Computed values

kamiokite (Fe$_{2}$Mo$_{3}$O$_{8}$) was studied in r2SCAN+D3 (remark: D3 may have made this false), where its spin moment of Fe equals 3.52 μB and its spin moment of Mo equals 0.08 μB. In the lab, it shows an ordered moment of 4.6 μB (for Fe, 4.2 K, neutron powder diffraction).

Within BEEF-vdW, rutile FeF2 (P42/mnm) is found to have a spin moment of Fe of 3.38 μB. As measured, it has an ordered moment of 3.93 μB (rutile, single crystal, for Fe, high-energy nonresonant magnetic x-ray diffraction).

Heusler Fe$_{2}$MnSi was studied in GGA-PBE, where its spin moment of Fe equals 0.58 μB and its spin moment of Mn equals 2.45 μB. Measurements on Fe2MnSi (Fm-3m) find an ordered moment of 2.3 μB (L2_1 full Heusler, for Mn, neutron diffraction).

Fe$_{2}$Ge$_{3}$ (P$\bar{4}$c2) was studied in optB88-vdW, where its spin moment of Fe equals 0.00 μB.

Within PBE+D3, KFeO$_{2}$ (Pbca) is found to have a spin moment of Fe of 3.18 μB. Measurements on it find an ordered moment of 3.91 μB (for Fe).

orthorhombic YFeO$_{3}$ (Pnma) was studied in BEEF-vdW, where its spin moment of Fe equals 3.63 μB.

Within r²SCAN, FeGe(OH)6 (P1) is found to have a spin moment of Fe of 3.48 μB.

SrFe2As2 (I4/mmm) was studied in rVV10, where its spin moment of Fe equals 1.80 μB. In experiments on it, the ordered moment is 0.94 μB (for Fe).

kieserite-type FeSO$_{4}$·H$_{2}$O was studied in vdW-DF-cx, where its spin moment of Fe equals 3.33 μB.

Within r2SCANh, chalcopyrite AgFeSe$_{2}$ is found to have a spin moment of Fe of 3.64 μB.

La$_{4}$FeSb$_{2}$Se$_{10}$ (Pbcm) was studied in GGA-PBEsol, where its spin moment of Fe equals 2.94 μB.

Fe$_{2}$As (P4/nmm) was studied in HSE06+D3, where its spin moment of Fe equals 3.09 μB. In experiments on Fe2As (P4/nmm), the ordered moment is 2.05 μB (for Fe, 290 K, Fe II site).

PrFe$_{4}$P$_{12}$ (Im$\bar{3}$) was studied in vdW-DF3-opt2 (remark: 4f moments left out), where its spin moment of Fe equals 0.00 μB.

Within RPBE, LiFePO$_{4}$ (Pnma) is found to have a spin moment of Fe of 3.35 μB. Experimentally, it has an ordered moment of 3.93 μB (olivine, single crystal, for Fe, 10 K, single-crystal neutron diffraction).